Y8Co5 (P21/c): theory against experiment

Volume. Calculations give 23.88 Å³/atom with r²SCAN. Experiment gives 23.95 Å³/atom (diffraction).